Calculated properties

Task: estimate the DFT (r2SCAN) result for BaSi (Cmcm).
Answer: unit-cell edge length a 5.067 angstrom, lattice constant b 12.03 angstrom, unit-cell parameter c 4.149 angstrom, mass density 4.345 g/cm³, average nearest-neighbor distance 2.956 angstrom and minimum atomic pair distance r_min 2.495 angstrom
When it is measured, a = 5.028, b = 11.929, c = 4.131 Å (diffraction, on the paper's own axes) and the density is 4.433 g/cm³ (X-ray).

Q: What does rev-vdW-DF2 give for MnFeP2S6 (C2)?
A: The unit-cell edge length a is 5.905 angstrom, the lattice constant b is 10.22 angstrom, the unit-cell parameter c is 6.600 angstrom, the mass density is 3.193 g/cm³, the average nearest-neighbor distance is 2.140 angstrom and the ∠(a, c) of the conventional cell is 107.5 degrees.